Calculated properties

HSE06@PBE run on rock-salt SrTe (space group Fm-3m), at 2 GPa finished: theoretical lowest direct band-gap energy E_dir = 3.124 eV; vs observed: SrTe (Fm-3m) at ambient pressure: smallest direct gap 3.6 eV (optical spectroscopy)